When monoclinic Li5O5V (space group C2/m, monoclinic) is calculated with HSE06, the volume is 8.6 Å³/atom.
When Ba3SrO4 (space group Cmmm) is calculated with r2SCAN+D3(BJ), the volume is 20.0 Å³/atom.
We ran r2SCAN+D4 on orthorhombic ordered In0.2Ga0.6Al0.2As (space group Imm2, orthorhombic) and found that its volume is 23.6 Å³/atom.
We ran r²SCAN on wurtzite ZnO (space group P63mc) (-0.8% biaxial strain in the (11-20) plane) and found that its volume is 11.8 Å³/atom. In the lab, unstrained ZnO (P63mc) shows a volume of 11.90 Å³/atom (298 K, diffraction).
When Cr7Al2 (space group P-3m1) is calculated with PET-OMat-S (machine-learned potential), the volume is 12.5 Å³/atom.
When triclinic BrCuI3Zn (space group P1, triclinic) is calculated with HSE06+D3(BJ), the volume is 30.5 Å³/atom.
When CuCrO2 (space group Cmcm) (-3% uniaxial strain along [100]) is calculated with r²SCAN, the volume is 10.6 Å³/atom. In the lab, unstrained CuCrO2 (R-3m) shows a volume of 10.91 Å³/atom (diffraction).
We ran SCAN+rVV10 on trigonal Ge2Si3Sn (space group P3m1, trigonal) (-0.8% uniaxial deformation along [0001]) and found that its volume is 22.7 Å³/atom.
When cubic IrMgTiZn (space group F-43m, cubic) is calculated with optPBE-vdW, the volume is 15.5 Å³/atom.
When monoclinic C2HfNb2 (space group C2/m, monoclinic) is calculated with PET-OMAD-S (machine-learned potential), the volume is 13.6 Å³/atom.
We ran SevenNet-l3i5 (machine-learned potential) on cubic barium yttrium oxide (space group Fd-3m, cubic) and found that its volume is 18.2 Å³/atom.
When YZnBC (space group P4/nmm) is calculated with r2SCAN+SOC, the volume is 13.2 Å³/atom.
When VTaO4 (space group F222) is calculated with r2SCAN+rVV10 (remark: not the ground state), the volume is 12.0 Å³/atom.
When tetragonal ordered Cs0.5Rb0.5CdP (space group P4mm, tetragonal) (under biaxial strain of +0.8% in the (001) plane) is calculated with LDA, the volume is 26.8 Å³/atom.
We ran PBEsol on cubic AlCuIrPd (space group F-43m, cubic) and found that its volume is 13.2 Å³/atom.
When trigonal ordered Ta1.5Nb0.5MoC3 (space group P3m1, trigonal) is calculated with PET-OMAD-S (machine-learned potential), the volume is 10.7 Å³/atom.